DFT results

| compound | space group | case | method | remark | result | experiment |
|---|---|---|---|---|---|---|
| Mn$_{3}$Pt$_{2}$Fe$_{3}$ | R$\bar{3}$m, rhombohedral | pressure: 1.5 GPa | GGA-PBEsol | not the ground state | mean atomic volume 13 Å³/atom | - |
| BaTi2O5 | Pnma | - | B1WC | - | computed minimum direct energy gap 4.497 eV | - |
| Ge$_{2}$C$_{3}$ | C2/m, monoclinic | - | GGA-PBEsol | doubtful: the gap is so narrow that the bands may be inverted | harmonic average of the effective mass of holes over crystal directions 0.242 mₑ | - |
| Fe$_{2}$Sb$_{3}$ | R$\bar{3}$c, rhombohedral | (0001)-plane biaxial strain: +1.5% | HSE | - | net magnetization 1.1 Bohr magnetons per atom | - |
| C$_{6}$Br$_{6}$ | P2$_{1}$/c, monoclinic | (100)-plane biaxial strain: -1.5% | r2SCAN50 | - | computed minimum direct energy gap 6.320 eV | - |
| PbS | P63mc | +2% biaxial strain in the (0001) plane, other dimensions held | rev-vdW-DF2 | doubtful: the gap is so narrow that the bands may be inverted | electron band mass 0.18 mₑ | unstrained PbS (halite, Fm-3m): electron mass = 0.16 m_e (density-of-states) |
| SrGeTe2 | P4/mmm | - | r²SCAN | - | mass per unit volume 5.240 g/cm3; mean nearest-neighbour (NN) spacing 3.200 Å; a 4.525 Å; unit cell dimension c 6.430 Å; average Sr-site bond length (6 nearest neighbors) 3.205 Å | - |
| wurtzstannite copper zinc tin sulphide | - | (010)-plane biaxial strain: +2.4% | r²SCAN | - | mean atomic volume 20 Å³/atom | unstrained Cu2ZnSnS4 (I-4): volume = 20.02 Å³/atom (293 K, diffraction) |
| HfTiCSi | Pm, monoclinic | - | r2SCAN-L | - | density of states within about 0.2 eV of the Fermi energy 0.376 states/eV per atom | - |
| Ca$_{2}$AuO$_{2}$I | R$\bar{3}$m, rhombohedral | (10$\bar{1}$0)-plane biaxial strain: +1.5% | r²SCAN | doubtful: the k-mesh, or the interpolation on it, may be too coarse | 193 nm refractive index 2.249; optical constant k at λ = 193 nm 1.275 | - |
| FeCo$_{4}$Ga$_{5}$ | P4/mmm, tetragonal | - | SevenNet-l3i5 (machine-learned potential) | - | elastic stiffness coefficient c$_{44}$ 80.35 GPa; VRH Poisson's ratio 0.351; longitudinal acoustic velocity (polycrystalline average) 5.286 km s⁻¹; polycrystalline shear wave velocity 2.533 km s⁻¹; Debye characteristic temperature from elastic data 370.0 K | - |
| YInPb$_{2}$O$_{7}$ | Imma, orthorhombic | - | GW (G₀W₀@HSE06) | - | computed electronic band gap 1.6 eV | - |
| YbPd2Pt | P4/mmm | +1.6% biaxial strain in the (001) plane | r²SCAN | - | E$_{strain}$ 4.554 meV atom⁻¹ | - |
| CaInAlSe$_{4}$ | I$\bar{4}$, tetragonal | (100)-plane biaxial strain: +1% | GLLB-SC | - | electron band mass 0.35 mₑ | - |
| Al2AgAuO4 | P-6m2 | - | HSE12s | - | computed electronic band gap 1.6 eV | - |
| C14H9I | Pnma | - | rVV10 | - | harmonic average of the effective mass of holes over crystal directions 2.939 mₑ | - |
| Sr$_{4}$MgTe$_{5}$ | I4/mmm, tetragonal | - | GGA-PBEsol | - | electron band mass 0.35 mₑ | - |
| HfPtO4 | I41md | - | r²SCAN | - | computed minimum direct energy gap 1.460 eV | - |
| Al$_{2}$TeS$_{4}$ | C2/m, monoclinic | applied [010]–[100] shear of +4.5% | LDA | - | computed electronic band gap 1.4 eV | - |
| WV$_{3}$S$_{4}$Se$_{2}$Te$_{2}$ | P3m1, trigonal | - | rev-vdW-DF2 | - | density of states within about 0.4 eV of the Fermi energy 0.533 states/eV per atom; spin polarization around the Fermi energy -15.64 %; maximum atom-resolved spin moment 0.855 μ_B | - |
| cesium hexachloroplutonate(IV) (Cs$_{2}$PuCl$_{6}$) | P$\bar{3}$m1, trigonal | - | GGA-PBEsol | doubtful | electron band mass 3.28 mₑ | - |
| CrAl | Fd$\bar{3}$m, cubic | (110)-plane biaxial strain: +3% | HISS | - | net magnetization 0.0 Bohr magnetons per atom | - |
| PbHgSe$_{2}$ | I$\bar{4}$2d, tetragonal | in the unit cell of CdHgSe$_{2}$ | B1WC | - | computed minimum direct energy gap 1.795 eV | - |
| Sr$_{2}$ScNbO$_{6}$ | P4/mcc, tetragonal | - | HSE | - | formation energy -3.3 eV per atom | - |
| In$_{3}$AlGa$_{2}$P$_{3}$Sb$_{3}$ | P31c, trigonal | - | PET-MAD-S 1.6 (machine-learned potential) | - | longitudinal acoustic velocity (polycrystalline average) 4.424 km s⁻¹; polycrystalline shear wave velocity 2.469 km s⁻¹; Debye characteristic temperature from elastic data 271.8 K | - |
| TaW$_{2}$Ge | Ama2, orthorhombic | - | SevenNet-0 (machine-learned potential) | - | formation energy -0.2 eV per atom | - |
| tungsten(IV) telluride (WTe$_{2}$) | P6$_{3}$/mmc, hexagonal | - | r²SCAN | doubtful: it includes the strain energy of another functional's geometry | formation energy 0.0 eV per atom | WTe2 (Pmn21): formation enthalpy = -38 kJ/mol (single crystal, 298.15 K, fluorine combustion calorimetry) |
| PtPd$_{3}$Fe$_{4}$ | I4/mmm, tetragonal | - | PBEsol+SOC | - | density of states within about 0.2 eV of the Fermi energy 0.629 states/eV per atom; maximum atom-resolved spin moment 2.863 μ_B; largest orbital moment magnitude on any atom 0.075 μ_B | - |
| RbO$_{4}$Cl | P4$_{2}$/nmc, tetragonal | - | r2SCAN+D4 | doubtful: it includes the strain energy of another functional's geometry | formation energy -0.8 eV per atom | RbO4Cl (Pnma): formation enthalpy = -0.7552 eV/atom (298.15 K, evaluated thermochemical table) |
| HfZrPtS$_{3}$Se$_{3}$ | Cm, monoclinic | - | rev-vdW-DF2 | - | mean atomic volume 22 Å³/atom | - |
| HP1-silicon(IV) sulfide | - | - | r2SCAN+rVV10 | - | electron band mass 0.65 mₑ | - |
| La2Cu2AlInGa4 | Pmm2 | - | HISS+SOC | - | density of states within about 0.2 eV of the Fermi energy 0.217 states/eV per atom | - |